First-principles data

## cubic triniobium tin
PBE+D3 results
net moment: 0.0 μB per atom

## B1 tantalum monocarbide
SCAN results
volume: 11 Å³ per atom
experimental value: volume = 11.04 Å³/atom (diffraction)

## tetragonal thallium indium diselenide (space group I4/mcm)
HSEsol results
isotropic shear modulus: 15.6 GPa
isotropic Young's modulus: 40.0 GPa
isotropic Poisson's ratio: 0.280
elastic constant C11: 48.0 GPa
elastic constant C12: 17.0 GPa
elastic constant C13: 16.5 GPa
experimental value: C11 = 42.11 GPa (single crystal, ultrasonic pulse-echo overlap), C12 = 12.59 GPa (single crystal, ultrasonic pulse-echo overlap), C13 = 8.93 GPa (single crystal, ultrasonic pulse-echo overlap)

## C-type gadolinia
DFT-HSE06 results
volume: 16 Å³ per atom
experimental value: volume = 15.80 Å³/atom (293 K, diffraction)